First-principles data

| Crystal | Symmetry | Case | Method | Remark | Result | measured |
|---|---|---|---|---|---|---|
| BiCsHgSe3 | Cmcm | Li in an interstitial position | the study of a defect (r2SCAN+rVV10, against HSE06's band edges) | - | defect formation energy (DFE) with E_F at the center of the band gap, under defect-favoring growth conditions 0.35 eV; interstitial E_f at E_F = E_g/2 (elemental chemical potential) -1.57 eV | - |
| InMg3Rh | Cmcm | neutral Mg-site vacancy | r2SCAN | - | ΔM_tot per vacancy 0.00 μB | - |
| F48Ga7Ta8Tc | P1 | - | HSE06 | - | calculated energy band gap 1.81 eV | - |
| Al2GaN3 | Cm | - | HSE06 | - | calculated energy band gap 4.71 eV | Al2GaN3 (alloy, P63mc): band gap 4.87 eV (film, optical transmittance and reflectance) |
| ZnInAsTe | Cc | (010) surface | HSE06, as a correction to r2SCAN+rVV10 | - | ionization potential from the HSE06 hybrid functional 5.38 eV; HSE06 electron affinity of the most stable surface 4.00 eV | - |
| Ba7O48SnW16 | Cm | - | r2SCAN | - | ΔH_f -2.48 eV per atom | - |
| RbSb (001) | P21/c | - | r2SCAN+rVV10 | - | surface energy γ 0.25 J/m^2 | - |
| Al7CuNa2 | P4mm | - | r2SCAN+rVV10 | - | bulk modulus B_0 60 GPa | - |
| BiLuTe3 (0001) | R-3m | - | r2SCAN+rVV10 | - | surface energy γ 0.14 J/m^2 | - |
| AlGeHSr | P3m1 | - | r2SCAN | - | calculated energy band gap 1.02 eV | - |
| MgO4SnZn | Imma | - | TASK | - | calculated difference between the minimum direct gap and the fundamental gap with the TASK functional 0.00 eV | - |
| CuScS2 | P3m1 | - | PBEsol | - | calculated E_g^dir 1.49 eV | smallest direct gap 2.3 eV (optical absorption) |
| wurtzite-stannite copper zinc germanium sulfide | Pmn21 | - | HSE06 | - | volume per atom 18.9 Å^3/atom | - |
| Y2GaSbO7 | Imma | (031) surface | r2SCAN | may be polar | surface energy γ 1.30 J/m^2 | - |
| CeIr2B | P6222 | - | r2SCAN | - | calculated density 13.74 g/cm³; E_compound − E_competing phases 102 meV per atom; atomization energy per atom 6.83 eV per atom; DOS(E_F) 0.90 per eV per atom | - |
| AgAlGeSe4 | I-4 | - | r2SCAN | - | elastic shear modulus 19 GPa; Young's modulus E 47 GPa | - |
| Ge3Th2 | Immm | - | r2SCAN | - | ΔH_f -0.72 eV per atom | - |
| CsCl-type AlIr | - | - | r2SCAN | - | bulk modulus B_0 253 GPa | - |
| ordered Bi2Te2.5Se0.5 | C2/m | - | r2SCAN+rVV10 | - | ΔH_f -0.21 eV per atom | - |
| tungsten pentoxide | P2/m | - | r2SCAN+U+rVV10 | - | volume per atom 13.4 Å^3/atom | - |
| Ga4Mg2Y | C2/c | - | r2SCAN | - | elastic shear modulus 34 GPa; Young's modulus E 86 GPa | - |
| Sr2SnO4 | Cmce | interstitial Co | the study of a defect (r2SCAN, against HSE06's band edges) | - | defect formation energy (DFE) with E_F at the center of the band gap, under defect-favoring growth conditions 1.89 eV; interstitial E_f at E_F = E_g/2 (elemental chemical potential) 1.89 eV | - |
| Al32Ge16S15Se | P-4 | - | r2SCANh | - | volume per atom 21.9 Å^3/atom | - |
| Cu16Zn8ZrSi7S32 | Cm | - | r2SCANh | - | calculated energy band gap 2.41 eV | - |
| Pr4OsAg | F-43m | - | r2SCAN+rVV10 | - | ΔH_f -0.12 eV per atom | - |
| usovite (Al2Ba2CaF14Mg) | - | - | r2SCAN+rVV10 | - | magnetic moment 0.00 μB per atom | - |
| ordered Ta0.25Nb0.75 (211) | Fm-3m | - | r2SCAN | - | surface energy γ 2.61 J/m^2 | - |
| B2MgO5Zn | P-1 | - | HSE06 | - | volume per atom 9.7 Å^3/atom | - |
| O6TiZr2 | P42/mnm | Sn substituting for Zr | the study of a defect (r2SCAN, against HSE06's band edges, with one trapped carrier's self-interaction removed) | - | defect formation energy (DFE) with E_F at the center of the band gap, under defect-favoring growth conditions 0.01 eV | - |
| Ag2BeSnTe4 | I-4 | - | r2SCAN+rVV10 | - | magnetic moment 0.00 μB per atom | - |
| RbInTe2 | I4/mcm | (301) surface | r2SCAN | - | surface energy γ 0.25 J/m^2 | - |
| Cs3GaO3 | P21/c | - | r2SCAN | - | magnetic moment 0.00 μB per atom | - |